First-principles data

1. CNTi2Zr2 (Cmmm): OFR2 volume 14.4 Å³ per atom
2. Al2GaInN5Sc (Cm): DFT (PBEsol) volume 12.3 Å³ per atom
3. LaYO2 (R-3m), at 1.5 GPa: r²SCANh volume 20.5 Å³ per atom
4. As3In5P2 (Cm), at a pressure of 6 GPa: HSE06 hybrid DFT volume 25.2 Å³ per atom
5. Pt6TaV (Cmmm), biaxially strained by +1.6% in the (001) plane: DFT (PBEsol) volume 15.2 Å³ per atom
6. AlAsSiSe (P3m1): MACE-MPA-0+D3(BJ) (machine-learned potential) volume 23.8 Å³ per atom
7. AuClRb2 (R-3m): TPSS volume 41.8 Å³ per atom
8. AgBaMg (P4/nmm): DFT-LDA volume 28.6 Å³ per atom
9. AgAuCu (P3m1): r2SCAN meta-GGA volume 15.6 Å³ per atom
10. Cd2TiSe2S2 (Fmm2): PET-OMat-S (machine-learned potential) volume 28.4 Å³ per atom
11. Hf2S4SeTeZr (Cm): BEEF-vdW volume 26.5 Å³ per atom
12. Ge3S3SnTe (Pm): r²SCAN+rVV10 volume 24.0 Å³ per atom
13. Al6CoNi2PtRu2 (I4mm): SOGGA11 volume 13.2 Å³ per atom
14. BIn3NP3 (Cm): DFT (PBEsol) volume 19.2 Å³ per atom
15. SrAl2Ge2O8 (P-3): r2SCAN meta-GGA volume 14.6 Å³ per atom
16. CsNa2NbO4 (I-42m), biaxially strained by -1% in the (001) plane: HSE06 hybrid DFT volume 18.0 Å³ per atom
17. MgO4Zn3 (P3m1): CHGNet 0.3.0 (machine-learned potential) volume 12.4 Å³ per atom
18. Mo2VW3 (P4/mmm): HSE06 hybrid DFT volume 15.2 Å³ per atom
19. PdPtZn8 (P4/m): r2SCAN meta-GGA volume 13.9 Å³ per atom
20. stannite-type CdCu2GeTe4: r2SCAN meta-GGA volume 28.7 Å³ per atom
21. calcium diazenide (CaN2) (I4/mmm): GAM volume 13.4 Å³ per atom
22. rock-salt lanthanum monosulfide (Fm-3m): HSE06 hybrid DFT volume 25.1 Å³ per atom [experiment: volume = 25.08 Å³/atom (diffraction)]
23. AlBGaInSb4 (Pm): HSE06 hybrid DFT volume 27.3 Å³ per atom
24. Ge3S4Sn (Pm), biaxially strained by -1.2% in the (001) plane: rVV10 volume 22.7 Å³ per atom
25. ZrSe3 (P21/m), +1% uniaxial strain along [010]: r²SCAN+D3(BJ) volume 24.1 Å³ per atom [experiment: unstrained ZrSe3 (P21/m): volume = 23.74 Å³/atom (diffraction)]
26. Ag3Pt5 (Cmmm): EAM (force field) volume 15.2 Å³ per atom
27. CrFe3Zr2 (R-3m): DFT (PBEsol) (remark: not the ground state) volume 13.7 Å³ per atom
28. Hf6PtAl2 (P-62m), -1% biaxial strain in the (11-20) plane: SevenNet-0 (machine-learned potential) volume 20.3 Å³ per atom
29. trigonal barium disilicide (P-3m1): DFT (PBEsol) volume 24.4 Å³ per atom [experiment: volume = 25.20 Å³/atom (diffraction)]
30. KSe3Tl (Cmc21): r2SCAN meta-GGA volume 30.3 Å³ per atom
31. S4Se2V2Zr (P-3m1), biaxially strained by -2.25% in the (0001) plane: r²SCAN+rVV10 volume 19.8 Å³ per atom
32. Al3InP3Sb (Pmm2), biaxially strained by +3% in the (001) plane: PET-OMAD-S (machine-learned potential) volume 24.1 Å³ per atom